Calculated properties

r2SCAN+rVV10 run on Sc4Sb3S (Cmmm) finished: volume per atom = 23.2 Å³ per atom
r2SCAN+rVV10 run on NbSr2N3 (C2/c) finished: volume per atom = 17.5 Å³ per atom
vdW-DF3-opt2 run on MgBi2Te4 (R-3m) finished: volume per atom = 32.3 Å³ per atom
HSE06 run on LaSr2SbO6 (P21/c) finished: volume per atom = 15.0 Å³ per atom
r2SCAN run on ScFe2LuO6 (P3) finished: volume per atom = 11.5 Å³ per atom
HSE06+D3 run on cristobalite-like GeSe2 (I-42d) finished: volume per atom = 25.5 Å³ per atom
r2SCAN+U run on NiSO4 (Pnma) finished: volume per atom = 11.0 Å³ per atom [experimental value: NiSO4 (Cmcm): volume 10.68 Å³/atom (diffraction)]
r2SCAN+U run on VCs3F8 (Cm) finished: volume per atom = 20.1 Å³ per atom